DFT results

Compound	Symmetry	System	Method	Remark	Result	measured
Ta<sub>5</sub>Rh<sub>4</sub>Co	P4/mmm	-	PET-OMat-S (machine-learned potential)	-	arithmetic mean of the Voigt and Reuss shear moduli 66.44 GPa; Young's modulus E in the Hill approximation 181.3 GPa; elastic constant C<sub>11</sub> 323.1 GPa; elastic constant C<sub>12</sub> 144.6 GPa; elastic constant C<sub>13</sub> 184.3 GPa; elastic constant C<sub>33</sub> 335.3 GPa	-
Ag<sub>2</sub>SnPbTe<sub>4</sub>	Fmm2	-	PBEsol	-	volume per atom 35.3 Å³/atom	-
Nb<sub>3</sub>TeBr<sub>7</sub>	P3m1	-	RS-DDH	-	theoretical bandgap 1.55 eV	-
ordered PuSe<sub>0.25</sub>S<sub>0.75</sub>	Pm-3m	+2.4% biaxial strain in the (001) plane, other dimensions held	LDA	-	net magnetic moment μ 2.74 μB per atom	-
H<sub>8</sub>TiN<sub>2</sub>F<sub>6</sub>	P-3m1	at 1 GPa	vdW-DF2	-	theoretical E<sub>g</sub>^dir 4.551 eV	-
Co<sub>3</sub>Au<sub>3</sub>Sn<sub>2</sub>	Pm	-1% uniaxial strain along [010]	HSE12s	-	theoretical bandgap 0.00 eV	-
Ta<sub>2</sub>P	I4/mcm	-	r2SCAN	-	theoretical bandgap 0.00 eV	-
Fe<sub>4</sub>CoNi<sub>3</sub>	P4mm	-	PBEsol	doubtful	net magnetic moment μ 1.64 μB per atom	-
ScInTe<sub>3</sub>	Cmc2<sub>1</sub>	-1.5% uniaxial strain along [100]	r2SCAN+D3(BJ)	-	volume per atom 32.8 Å³/atom	-
dibarium stannate	Fddd	-	PBEsol	-	volume per atom 20.0 Å³/atom	Ba2SnO4 (I4/mmm): volume = 16.17 Å³/atom (diffraction)
Ca2AgCuAs2	P-6m2, no. 187	-	AM05	doubtful: it includes the strain energy of another functional's geometry	formation energy per atom -0.74 eV/atom	-
Zn2Cd2SSeTe2	Amm2	-2.4% biaxial strain in the (001) plane, other dimensions held	PBEsol	-	mean nearest-neighbor separation 2.467 Å; shortest S–neighbor distance in the first coordination shell 2.371 Å; maximum distance from S to its first-shell neighbors 2.510 Å	-